[PBEsol] trigonal MgZn3O4 (P3m1, no. 156), neutral zinc vacancy (site 6 of 6), periodic cell with 48 atoms (remark: doubtful: the moment doesn't fit the electron count, so bands are partly filled on this k-mesh): net spin magnetic moment per cell = 1.605 μ_B, max. atomic spin moment m_s = 0.323 μ_B
[HSE06@PBE] orthorhombic GeSiO4 (C2221, no. 20), (110) surface, d_slab = 5.1 Å: computed bandgap energy = 6.10 eV
[r2SCAN] alpha-WB (I41/amd, no. 141): DOS within ~0.4 eV of E_F = 0.293 states/eV per atom
[LAK] orthorhombic In3Ga2P2As3 (Imm2, no. 44) (remark: doubtful: it includes the strain energy of another functional's geometry): E_form = -0.44 eV per atom
[PBE] orthorhombic Ru3Os (Imm2, no. 44): DOS within ~0.4 eV of E_F = 0.795 states/eV per atom, directionally averaged bare plasma frequency = 8.077 eV, directionally averaged resistivity–mean free path product = 5.238 10⁻¹⁶ Ω m², mixing energy relative to Os and Ru in the P63/mmc structure = -5.888 meV/atom
[r2SCAN] trigonal InAlSb2 (P3m1, no. 156), neutral antisite indium on the aluminum sublattice, 36-atom supercell, referenced to the pure elements: formation enthalpy = -0.02 eV
[TPSS] trigonal NbMoAs2 (P-3m1, no. 164), neutral antisite arsenic on the niobium sublattice (site 2 of 2), 32-atom supercell, referenced to the pure elements (remark: doubtful: it includes the strain energy of another functional's geometry): formation enthalpy = 3.62 eV
[MACE-MPA-0 (machine-learned potential)] clinopyroxene MgGeO3 (C2/c, no. 15): average volume per atom = 11.3 A^3/atom; vs measured: volume = 10.88 Å³/atom (293 K, diffraction)
[PET-OMat-S (machine-learned potential)] trigonal Cd4Hg2SeS5 (P3m1, no. 156): E_form = -0.46 eV per atom
[rev-vdW-DF2] tetragonal TaTeF2 (P4/mmm, no. 123), neutral fluorine vacancy, periodic cell with 32 atoms: DOS within ~0.4 eV of E_F = 0.516 states/eV per atom
[AM05] HfTiBN (R3m): DOS within ~0.4 eV of E_F = 0.241 states/eV per atom
[PBEsol] CuAu-type InGaAs2: average volume per atom = 25.4 A^3/atom
[PBE] Mg2PdAg (Cmmm), Au substituting for Ag, under +1.2% of biaxial strain in the (110) plane, 1 in 8: ΔE_sub = -0.76 eV
[HSE06] rhombohedral InScNP (R3m, no. 160): computed minimum direct energy gap = 1.376 eV
[PBE+D3(BJ)] trigonal Ga4TeSe3 (P3m1, no. 156), antimony-for-tellurium substitution, 1-in-4 replacement (remark: doubtful: the moment doesn't fit the electron count, so bands are partly filled on this k-mesh): computed gap between the highest occupied and lowest unoccupied levels = 0.000 eV
[PET-OMAD-S (machine-learned potential)] wurtzite MgTe, (11-20) surface, d_slab = 4.6 Å: surface formation energy = 0.30 J/m²
[SCAN] tetragonal KNa3Te2 (P-4m2, no. 115): average volume per atom = 35.0 A^3/atom
[PBE] Sb, (0001) film, about 11 Å thick, with Sn for the outermost Sb: vacuum work function = 4.52 eV
[PBE] Mn3Sn (P63/mmc), (0001) surface, 4.3 Å film: surface formation energy = 1.39 J/m²
[rev-vdW-DF2] orthorhombic TaW2 (Fmmm, no. 69), (001) surface, d_slab = 20.3 Å: vacuum work function = 5.01 eV
[LDA] Pb2Sn2Se5S, 2D sheet (remark: doubtful): vacuum work function = 5.83 eV
[PBE] orthorhombic CoRh2CuAl8 (Cmmm, no. 65): unit-cell edge length a = 5.457 Å, lattice constant b = 8.501 Å, c-axis lattice parameter = 8.476 Å, ρ = 4.596 g cm⁻³, average nearest-neighbor distance ⟨d_NN⟩ = 2.500 Å, average distance between Rh and its 10 nearest neighbours = 2.571 Å
[PBEsol] cubic KF (Fm-3m, no. 225), (001) surface, d_slab = 5.4 Å: ionization potential (IP) = 6.01 eV; vs measured: KF (Fm-3m): ionisation energy = 10.44 eV (photoelectric threshold)
[non-SCC DFTB (tight binding)] β-Si3N4: average volume per atom = 10.5 A^3/atom; vs measured: volume = 10.39 Å³/atom (150 K, diffraction)
[LDA] orthorhombic PbGeSSe (Pmn21, no. 31), (100) surface, d_slab = 10.2 Å: ionization potential (IP) = 4.81 eV
[PBE] monoclinic Ni3Ga2Sn2 (C2/m, no. 12), (001) surface, d_slab = 4.9 Å: average nearest-neighbor distance ⟨d_NN⟩ = 2.473 Å, film thickness (nucleus to nucleus) = 3.471 Å, closest atom–atom distance = 2.411 Å
[HSEsol] YAlO3 (R-3c), (11-20) surface, 10.6 Å film: ionization potential (IP) = 7.65 eV
[PBEsol] Ti2TaAl3 (Pmmm): incompressibility = 136 GPa
[PBE] SnSiO4 (Cmmm), (010) surface, 9.7 Å film (remark: doubtful: it includes the strain energy of another functional's geometry): surface formation energy = 1.20 J/m²
[RPBE] monoclinic YTaO4 (P21, no. 4), fluorine-for-oxygen substitution (next to 2 Ta), with 6.25% fluorine: net spin magnetic moment per cell = 0.980 μ_B, max. atomic spin moment m_s = 0.227 μ_B
[PBE] IrV, (110) film, about 8 Å thick, with Rh for the outermost Ir: total magnetic moment per atom = 0.00 μB/atom
[optB88-vdW] orthorhombic NiSBr (Pmmn, no. 59), 2D sheet, 2 layers thick: DOS within ~0.2 eV of E_F = 0.665 states/eV per atom